- Al1 Cu1 La1 (P-62m, no. 189): SevenNet-0 (machine-learned potential) (remark: without LO-TO splitting) highest optical phonon frequency at Γ 274 cm-1
- La2 N1 O3 Pt2 (Fmmm, no. 69): r²SCAN (remark: without LO-TO splitting) highest optical phonon frequency at Γ 763 cm-1
- Sc1 Sr1 Te4 Y1 (P2/m, no. 10): GGA-PBEsol (remark: without LO-TO splitting) highest optical phonon frequency at Γ 223 cm-1
- Al3 Ni1 Y3 Zn2 (P-62m, no. 189): GGA-PBEsol (remark: without LO-TO splitting) highest optical phonon frequency at Γ 303 cm-1
- molybdenum dinitride (P6_3/mmc, no. 194), at 15 GPa: r²SCAN (remark: without LO-TO splitting) highest optical phonon frequency at Γ 1203 cm-1
- Co7 Cu1 (Fm-3m, no. 225): EAM (force field) (remark: without LO-TO splitting) highest optical phonon frequency at Γ 314 cm-1
- Nb1 O12 Rb4 Ta3 (Im-3m, no. 229), on the lattice of K4Ta3NbO12: r²SCAN (remark: without LO-TO splitting) highest optical phonon frequency at Γ 884 cm-1
- Cd1 Pb2 Se2 Te1 (P-3m1, no. 164): PET-MAD-S 1.6 (machine-learned potential) (remark: without LO-TO splitting) highest optical phonon frequency at Γ 147 cm-1
- Ag1 Co3 Nb1 Ni1 (R3m, no. 160), +1.5% biaxial strain in the (0001) plane, other dimensions held: GGA-PBEsol (remark: without LO-TO splitting) highest optical phonon frequency at Γ 372 cm-1
- MgBe3S2Te2 (R3m): r²SCAN (remark: without LO-TO splitting) highest optical phonon frequency at Γ 612 cm-1
- Cd2SiO4 (I-42d): GGA-PBEsol (remark: without LO-TO splitting) highest optical phonon frequency at Γ 894 cm-1
- Ba1 Pt1 Sr1 Zn1 (R3m, no. 160): GGA-PBEsol (remark: without LO-TO splitting) highest optical phonon frequency at Γ 182 cm-1
- Mo1 Re1 S3 Te1 (P3m1, no. 156): optPBE-vdW (remark: without LO-TO splitting) highest optical phonon frequency at Γ 437 cm-1
- Sn2SSe3 (C2): r²SCAN (remark: without LO-TO splitting) highest optical phonon frequency at Γ 333 cm-1
- Al2 Ga1 N3 (P-3m1, no. 164): r²SCAN (remark: without LO-TO splitting) highest optical phonon frequency at Γ 793 cm-1
- tetradymite-type Hf2PTe2 (R-3m): BEEF-vdW (remark: without LO-TO splitting) highest optical phonon frequency at Γ 337 cm-1
- Au2 Ca1 Ge1 Se2 Te2 (C2, no. 5): GGA-PBEsol (remark: without LO-TO splitting) highest optical phonon frequency at Γ 255 cm-1
- As3 Ga2 In2 P1 (P3m1, no. 156), at 2 GPa: GGA-PBEsol (remark: without LO-TO splitting) highest optical phonon frequency at Γ 331 cm-1
- Al1 Bi2 Ga2 P1 (Imm2, no. 44): PET-OMAD-S (machine-learned potential) (remark: without LO-TO splitting) highest optical phonon frequency at Γ 359 cm-1
- Ca2AuCuP2 (P-6m2), +1% biaxial strain in the (10-10) plane: GGA-PBEsol (remark: without LO-TO splitting) highest optical phonon frequency at Γ 304 cm-1
- Al2 Cu1 Li1 S4 (I-4, no. 82), on the lattice of LiCuAl2Se4: DFT-LDA (remark: without LO-TO splitting) highest optical phonon frequency at Γ 376 cm-1
- BaLaS2F (P4/nmm), -1% biaxial strain in the (100) plane: GGA-PBEsol (remark: without LO-TO splitting) highest optical phonon frequency at Γ 370 cm-1
- Ag1 Al2 Zr2 (P4/mbm, no. 127): EAM (force field) (remark: doubtful: it relaxed to a cell whose proportions differ from the given one's by over 8%; without LO-TO splitting) highest optical phonon frequency at Γ 328 cm-1
- ordered Mg0.5Cd0.5O (R-3m, no. 166): PBEsol+D3(BJ) (remark: without LO-TO splitting) highest optical phonon frequency at Γ 513 cm-1
- Al1 C1 Hf1 Zr1 (P-3m1, no. 164): MACE-MPA-0 (machine-learned potential) (remark: without LO-TO splitting) highest optical phonon frequency at Γ 492 cm-1
- F6 Mn1 Rb2 V1 (Fm-3m, no. 225): GGA-PBEsol (remark: without LO-TO splitting) highest optical phonon frequency at Γ 463 cm-1
- Ti4PtAg (P4/mmm): r²SCAN (remark: without LO-TO splitting) highest optical phonon frequency at Γ 321 cm-1
- Au4 Cr1 (I4/m, no. 87): r²SCAN (remark: not the ground state; without LO-TO splitting) highest optical phonon frequency at Γ 174 cm-1
- Cd1 S4 Se2 Zn5 (P3m1, no. 156): HSE (remark: without LO-TO splitting) highest optical phonon frequency at Γ 338 cm-1
- beta-cristobalite SiO2 (I-42d), +1.5% biaxial strain in the (110) plane: r²SCAN (remark: without LO-TO splitting) highest optical phonon frequency at Γ 1137 cm-1; vs lab value: unstrained SiO2 (P42/mnm): highest zone-centre phonon = 966.2 cm⁻¹ (Raman)
- P4 Ru6 Zr1 (P-6m2, no. 187): PET-OMAD-S (machine-learned potential) (remark: without LO-TO splitting) highest optical phonon frequency at Γ 460 cm-1
- CaMnRhP2 (I-4m2), +0.5% uniaxial strain along [100]: HSE (remark: without LO-TO splitting) highest optical phonon frequency at Γ 403 cm-1